DFT results

According to rMS-RPBEl, Na₂CdMnCl₆ in R3, #146 has a maximum spin magnetic moment on a single atom of 4.561 μ_B.
According to HISS, V₃HfSSe₇ in Cm, #8 has a maximum spin magnetic moment on a single atom of 1.773 μ_B.
At the DFT (PBEsol) level, NaTbSe₂ in R-3m, #166 (+3% equibiaxial strain in (11-20), other strain components zero) shows a maximum spin magnetic moment on a single atom of 5.754 μ_B, a strain energy per atom of 11.89 meV per atom and an average in-plane stress (σxx + σyy)/2 (tensile > 0) of 2.426 GPa.
At the mBEEF level, BaMn₂NP in Cmcm, #63 (remark: not the ground state; doubtful: the result may owe much to the strain of another method's geometry) shows a maximum spin magnetic moment on a single atom of 2.721 μ_B.
At the PBE+U level, NaLuNi₂F₈ in I422, #97 shows a maximum spin magnetic moment on a single atom of 1.840 μ_B.
According to DFT (r2SCAN), Co₂PtNi in Amm2, #38 (-3% (100) biaxial strain) has a maximum spin magnetic moment on a single atom of 2.018 μ_B.
At the HSE12s level, ZnCoTe₂ in P-4m2, #115 shows a maximum spin magnetic moment on a single atom of 2.649 μ_B.
At the rev-vdW-DF2 level, Cr2Se2ClI in Pmm2 shows a maximum spin magnetic moment on a single atom of 2.991 μ_B.
At the PBE+U level, Ba3Ni2Ge4O14 in C2 shows a maximum spin magnetic moment on a single atom of 1.830 μ_B.
At the PBEsol+SOC level, Mn₂HfTeO₈ in Cmmm, #65 shows a maximum spin magnetic moment on a single atom of 2.847 μ_B and a max. abs. orbital moment on a single atom of 0.016 μ_B.
At the hybrid DFT (HSE06) level, copper(II) aluminate spinel ([111] axis strained by +1%, remaining dimensions unchanged) (remark: doubtful: the run may have ended in a false, metastable or unconverged electronic or spin state) shows a maximum spin magnetic moment on a single atom of 0.700 μ_B.
At the DFT (LDA) level, C₄H₁₂Br₄FeP in F-43m, #216 (+1% (001) biaxial strain) shows a maximum spin magnetic moment on a single atom of 3.571 μ_B.
According to r²SCAN+rVV10, Cu₂CoCl₄ in I-42m, #121 has a maximum spin magnetic moment on a single atom of 2.505 μ_B.
At the PBEsol+SOC level, ScMn₂ in Fd-3m, #227 (remark: doubtful) shows a maximum spin magnetic moment on a single atom of 0.188 μ_B.
At the DFT (PBEsol) level, Ce₂Pt₄ZnAl₃ in P-4m2, #115 (at the lattice parameters of Ce₂Pt₄ZnSn₃) shows a maximum spin magnetic moment on a single atom of 0.763 μ_B, an electronic density of states near the Fermi level (within about 0.2 eV) of 2.092 states/eV per atom and a spin polarisation in the vicinity of the Fermi level of 59.16 %.
At the hybrid DFT (HSE06) level, GdAsSO₂ in Cm, #8 shows a maximum spin magnetic moment on a single atom of 6.853 μ_B.
According to mBEEF, ordered MnSe₀.₂Te₀.₈ in I-4m2, #119 (magnetic ordering: ferromagnetic) has a maximum spin magnetic moment on a single atom of 4.496 μ_B.
According to PBEsol+U, Mg₄MnSe₄Te in I-4, #82 has a maximum spin magnetic moment on a single atom of 4.549 μ_B.
According to DFT (r2SCAN), nickel(II) orthosilicate (Ni₂SiO₄) in Fd-3m, #227 has a maximum spin magnetic moment on a single atom of 1.664 μ_B. As measured, Ni2SiO4 (Pnma) has an ordered moment of 2.08 μB (for Ni, 2 K, neutron powder diffraction).
At the DFT (PBEsol) level, Cr₃Pt₁₃ in Amm2, #38 (at the lattice parameters of Cr₃Ir₁₃) (remark: doubtful) shows a maximum spin magnetic moment on a single atom of 2.095 μ_B.
According to HISS, FeRh₂S₄ in P-1, #2 (remark: doubtful: the result may owe much to the strain of another method's geometry) has a maximum spin magnetic moment on a single atom of 1.747 μ_B.
At the DFT (LDA) level, RbMgCrCl₆ in P312, #149 (at the lattice parameters of RbMgCrBr₆) shows a maximum spin magnetic moment on a single atom of 2.728 μ_B.
At the hybrid DFT (HSE06) level, CoGaB₂O₆ in R-3, #148 (AFM stacking of FM (10-10) layers) shows a maximum spin magnetic moment on a single atom of 0.000 μ_B.
At the BLYP level, H₄MnAs₃NS₆ in R3, #146 (+0.75% (0001) biaxial strain) shows a maximum spin magnetic moment on a single atom of 4.461 μ_B.
At the PBEsol+D3(BJ) level, C₄H₁₂F₂CuN₂₀ in P4nc, #104 shows a maximum spin magnetic moment on a single atom of 0.614 μ_B.
At the hybrid DFT (HSE06) level, FeGaO₄ in P2₁/c, #14 (remark: not the ground state) shows a maximum spin magnetic moment on a single atom of 2.754 μ_B.
According to DFT (LDA), Rb2MoOCl5 in I4mm (+2% biaxial strain in the (110) plane, other dimensions held) has a maximum spin magnetic moment on a single atom of 0.765 μ_B.
According to DFT (PBEsol), Ba3NiNb2O9 in P-3m1 has a maximum spin magnetic moment on a single atom of 1.559 μ_B. When it is measured, the ordered moment is 1.81 μB (for Ni, 2 K, neutron powder diffraction).
According to DFT (r2SCAN), FeMg6Ge2 in P-62m (remark: doubtful: the run may have ended in a false, metastable or unconverged electronic or spin state) has a maximum spin magnetic moment on a single atom of 2.737 μ_B.
At the DFT (LDA) level, Y₆IrO₁₂ in R-3, #148 (ε_[0001] = +4.5%, uniaxial) shows a maximum spin magnetic moment on a single atom of 1.352 μ_B.
According to DFT (PBEsol), Rb₂FeF₅ in P4/mmm, #123 ([001] axis strained by +3%, remaining dimensions unchanged) (remark: doubtful: the result may have an error that comes from the set-up or the analysis) has a maximum spin magnetic moment on a single atom of 3.823 μ_B. As measured, unstrained Rb2FeF5 (Pnma) has an ordered moment of 3.4 μB (for Fe, extrapolated to low temperature, non-collinear, neutron diffraction).
According to DFT (PBEsol), Rb₂NaFeBr₆ in Immm, #71 (120° spiral magnetic order) has a maximum spin magnetic moment on a single atom of 3.755 μ_B and a total energy with respect to the ferromagnetically initialised state of -24.51 meV per Fe atom.